At the r2SCAN level, CaHfIr (P4/nmm) shows a formation energy of -0.68 eV/atom.

According to RPA on RPBE's orbitals, for r2SCAN's lowest face, CCdN$_2$ (R$\bar{3}$m) has a surface energy by the RPA of 0.47 J/m².

According to the study of adsorption in HSE06+D4 (starting from r2SCAN's structures), the (0 0 1) surface plane of GdKNaO$_5$Ta (P4/nmm) has an adsorption energy of OH by HSE06+D4 of 2.17 eV.

According to r2SCAN, the (1 1 4) surface plane of Fe$_3$Rh$_4$Si (I4/mmm) has a work function of 4.84 eV.

According to r2SCAN, Fe$_5$Ni$_3$ (Cmmm) has an energy of the cheapest swap of two unlike atoms of 0.18 eV.

As measured, InNi3 (P63/mmc) has a formation enthalpy of -46.93 kJ/mol (298.15 K, experimental value quoted from Schmid). According to r2SCAN, Cu3Au-type InNi$_3$ has a formation energy of -0.04 eV/atom.

According to BEEF-vdW, on RPBE's structures, the (101) surface of γ-ZrH (P42/mmc) has an adsorption energy of O by BEEF-vdW of -3.55 eV.

According to r2SCAN+rVV10, Y3Cu4Ge4 (Immm) has a magnetic moment of 0.00 μB/atom.